Cs2NiBr5 (P4/mmm) by r²SCAN+rVV10 => total magnetic moment per atom 0.00 μB per atom
orthorhombic yttrium scandium indium nitride (YScInN3) (Imm2, no. 44), -1.5% [001] uniaxial strain by MS2 => calculated band gap 1.48 eV
monoclinic manganese boride (Mn5B2) (C2/c, no. 15) by r²SCAN (remark: doubtful) => V/N 10.7 Å3/atom
tetragonal AuBi2CuO2S2 (P-4m2, no. 115) by HSE06+D3(BJ) => conduction-band effective mass 0.30 mₑ
AgSbF4 (Pmn21) by AM05 (remark: doubtful) => hole effective mass mh* harmonically averaged over directions 5.573 mₑ
cubic bismuth monotelluride (BiTe) (Fm-3m, no. 225), +1.5% isotropic strain within the (001) plane by PET-OMat-S (machine-learned potential) => strain energy per atom 3.505 meV atom⁻¹, average in-plane stress (σxx + σyy)/2 (tensile > 0) 0.952 GPa
tetragonal intermetallic IrPt4Ni3 (I4/mmm, no. 139) by PBEsol => total magnetic moment per atom 0.25 μB per atom
monoclinic S2Se2SnV (C2/m, no. 12) by r²SCAN+rVV10 => enthalpy of formation -0.66 eV/atom
hexagonal intermetallic Ba5Ga5Sn (P-6m2, no. 187), +3.6% isotropic strain within the (0001) plane by HSE06 => V/N 32.5 Å3/atom
Pb3Te2Br2 (C2/m), -1.5% biaxial strain in the (001) plane by r²SCAN => strong optical absorption onset E_onset at 10 μm⁻¹ 2.058 eV, R at 589 nm 39.75 %, index of refraction at 589 nm 4.338, extinction coefficient κ (λ = 589 nm) 0.550, index of refraction at 193 nm 0.915, extinction coefficient κ (λ = 193 nm) 1.242
tetragonal Bi4BrClLa2O8 (I4/mmm, no. 139) by LDA => calculated lowest direct bandgap 1.411 eV
monoclinic cadmium germanium diphosphide (CdGeP2) (Cm, no. 8) by PBEsol => V/N 22.8 Å3/atom; vs measured: CdGeP2 (I-42d): volume 22.15 Å³/atom (diffraction)
tetragonal B2CNi2U (I4/mmm, no. 139) by LDA => density of states within about 0.4 eV of the Fermi energy 1.071 states/eV per atom, maximum local spin moment 0.767 μB
orthorhombic BBr4Na (Cmcm, no. 63) by LDA => hole effective mass mh* harmonically averaged over directions 1.933 mₑ
rhombohedral ClHN2Pb4 (R-3m, no. 166) by r²SCAN => density of states within about 0.2 eV of the Fermi energy 0.138 states/eV per atom
monoclinic Ca2FeP2Ru3Si2 (Cm, no. 8) by mBEEF (remark: doubtful: it includes the strain energy of another functional's geometry) => energy relative to the ordered C2 structure -2.165 meV atom⁻¹
C18H10Cl2N2O4 (P21/c) by r²SCAN+D3(BJ) => V/N 10.0 Å3/atom; vs measured: volume 10.73 Å³/atom (300 K, diffraction)
zinc-blende cadmium(II) selenide (F-43m, no. 216), +2.4% isotropic strain within the (110) plane by SCAN => V/N 29.2 Å3/atom; vs measured: unstrained CdSe (P63mc): volume 28.05 Å³/atom (diffraction)
C14H24Si2 (C2/m), at 2 GPa by r²SCAN+rVV10 (remark: doubtful) => conduction-band effective mass 1.72 mₑ
rhombohedral intermetallic TaNbRuCo3 (R3m, no. 160) by MS1 => density of states within about 0.2 eV of the Fermi energy 0.878 states/eV per atom, spin polarization ratio near the Fermi energy 12.37 %, maximum local spin moment 1.373 μB
Pd2Co3Pt2Ni (I-4m2), -0.75% biaxial strain in the (100) plane by PET-OMat-S (machine-learned potential) => strain energy per atom 1.074 meV atom⁻¹, average in-plane stress (σxx + σyy)/2 (tensile > 0) -1.773 GPa
trigonal HgMg5Se4Te2 (P3m1, no. 156) by PBEsol => conduction-band effective mass 0.11 mₑ
Nb4ReMo (Cmmm) by PBEsol => density of states within about 0.2 eV of the Fermi energy 0.567 states/eV per atom
tetragonal hafnium niobium nitride (HfNb3N2) (P4mm, no. 99) by HSE06 => enthalpy of formation -0.97 eV/atom